[PBE0] aragonite calcium carbonate: calculated minimum direct band gap = 7.04 eV
[revTPSS] karrooite (magnesium dititanate): calculated minimum direct band gap = 2.98 eV; vs measured: band gap = 3.4 eV (pseudobrookite)
[RPBE] NaIn(TeO3)2 (Pbca, no. 61): calculated minimum direct band gap = 2.88 eV
[r2SCANh] δ-cesium lead triiodide (Pnma, no. 62), cell and ions relaxed in r2SCAN+rVV10: calculated minimum direct band gap = 3.39 eV
[MS2] La2Zr2O7 (Fd-3m): calculated minimum direct band gap = 4.25 eV
[HSEsol] perovskite potassium cobalt fluoride (Pm-3m, no. 221): calculated minimum direct band gap = 4.82 eV
[G0W0@HSE06] RbBiGeS4 (P21/c, no. 14), cell and ions relaxed in r2SCAN+rVV10: calculated minimum direct band gap = 3.25 eV
[AM05] Cs2ZnGe3Se8 (P212121, no. 19) (remark: it relaxed far from the starting structure): calculated minimum direct band gap = 1.46 eV; vs measured: band gap = 2.31 eV (orthorhombic)
[DFT-HSE06] K3B6O10Br (R3m), on the r2SCAN structure: calculated minimum direct band gap = 6.65 eV
[HSEsol] bytízite (Cu3SbSe3): calculated minimum direct band gap = 1.62 eV
[HSE06 with spin-orbit coupling] strontium aluminate (P21, no. 4), r2SCAN-optimized structure: calculated minimum direct band gap = 6.04 eV; vs measured: band gap = 6.5 eV
[r2SCANh] thenardite-type cadmium orthosilicate: calculated minimum direct band gap = 3.16 eV